Calculated properties

Formula  Space group  Case  observed  Functional  Remark  Result
cubic SnSi$_{7}$  P$\bar{4}$3m, No. 215  -  -  GGA-PBE  doubtful: the gap is so narrow that the bands may be inverted  mean electron mass 0.24 electron masses
tetragonal K$_{3}$Mn$_{2}$ZnF$_{9}$  P4/mmm, No. 123  -  -  r²SCAN  -  net moment 0.0 μB per atom
orthorhombic HgNa2GeO4  Pmm2, orthorhombic  -  -  SCAN  -  computed band gap 0.0 eV
Fe2Mo  P63/mmc  -  -  GGA-PBE  doubtful  density of states within about 0.4 eV of the Fermi level 1.200 states/eV per atom; spin polarisation near the Fermi level 10.34 %; largest spin moment on one atom 1.200 μB
trigonal In$_{3}$PAs$_{2}$  P3m1, No. 156  -  -  PET-OMAD-S (machine-learned potential)  -  bulk modulus 56 GPa
demicheleite-(Cl) (BiSCl)  Pnma, No. 62  +3% [001] uniaxial strain  unstrained BiSCl (Pnma): volume 25.33 Å³/atom (diffraction)  PET-OMat-S+D3(BJ) (machine-learned potential)  -  volume 26 Å³ per atom
NaCl-type LaAs  -  -  a = 6.14 Å (rock salt)  GGA-PBEsol  -  density 6.225 g/cm³; mean distance to the nearest neighbour 3.055 Å; lattice constant a 6.111 Å; mean distance from the La site to its 6 nearest neighbours 3.055 Å
CoCu2  Fm-3m  -  -  GGA-PBEsol  -  lattice constant a 5.434 Å; density 7.702 g/cm³; mean distance to the nearest neighbour 2.353 Å
NaCl-type TlBr  -  -1.2% [001] uniaxial strain  unstrained TlBr (Pm-3m): volume 31.52 Å³/atom (diffraction)  PET-OMAD-S (machine-learned potential)  -  volume 35 Å³ per atom
monoclinic Sn$_{5}$Ge$_{4}$Si  Cm, No. 8  +1% [010] uniaxial strain  -  r²SCAN  -  density of states within about 0.2 eV of the Fermi level 0.035 states/eV per atom; energy relative to the unstrained cell 0.740 meV/atom; uniaxial stress, positive in tension 0.907 GPa
cubic SnSi$_{3}$C$_{4}$  P$\bar{4}$3m, No. 215  uniaxially strained by +1% along [111], zero transverse strain  -  GGA-PBE  -  energy relative to the unstrained cell 1.544 meV/atom; uniaxial stress, positive in tension 4.242 GPa
Na  C2/m  -  -  EAM (force field)  -  energy relative to the bcc structure -3.23 meV/atom
cubic Sr$_{2}$ZnMoO$_{6}$  Fm$\bar{3}$m, No. 225  +2% [001] uniaxial strain  -  DFT-LDA  -  energy relative to the unstrained cell 2.357 meV/atom; uniaxial stress, positive in tension 3.220 GPa
monoclinic Sn$_{2}$CSi  P2$_{1}$/m, No. 11  -  -  r²SCAN  -  density 5.410 g/cm³; mean distance to the nearest neighbour 2.068 Å; lattice constant a 6.790 Å; lattice constant b 3.878 Å; lattice constant c 6.841 Å; β of the conventional cell 109.0 °
beta-LiAl  Fd-3m  -  -  r²SCAN  -  lowest optical phonon at the zone centre (negative if imaginary) 274.4 cm⁻¹
trigonal Hf$_{2}$ZrBC$_{2}$  P3m1, No. 156  -  -  GGA-PBE  -  density of states within about 0.2 eV of the Fermi level 0.243 states/eV per atom
rhombohedral PbSiO$_{3}$  R3m, No. 160  at the lattice parameters of PbGeO$_{3}$  -  GGA-PBE  -  mean distance to the nearest neighbour 1.818 Å; mean distance from the Si site to its 6 nearest neighbours 1.991 Å
trigonal CaCd$_{2}$As$_{2}$  P$\bar{3}$m1, No. 164  -  -  GW (G₀W₀@PBE)  -  computed smallest direct gap 0.706 eV
epsilon-Fe  -  -  -  r²SCAN  -  density of states within about 0.2 eV of the Fermi level 1.152 states/eV per atom; mean Fermi velocity 3.841 10⁵ m/s
tetragonal CuSnO$_{2}$  P4mm, No. 99  under 2 GPa  -  PBE+D3(BJ)  -  lattice constant a 3.849 Å; lattice constant c 3.834 Å; density 6.264 g/cm³; mean distance to the nearest neighbour 2.029 Å; mean distance from the Cu site to its 4 nearest neighbours 1.953 Å
tetragonal Fe$_{3}$CoPtNi  P4mm, No. 99  (001) in-plane biaxial strain of -1%  -  GGA-PBEsol  -  net moment 1.8 μB per atom
NaPdPSe4  I4/mcm  -1.5% biaxial strain in the (100) plane, other dimensions held  -  PBE0@PBE  -  computed smallest direct gap 2.759 eV
hexagonal WMoS$_{4}$  P$\bar{6}$m2, No. 187  -  -  r2SCAN+rVV10  -  volume 18 Å³ per atom
rock-salt InN  -  -  InN (P63mc): volume 15.39 Å³/atom (diffraction)  GGA-PBE  -  volume 13 Å³ per atom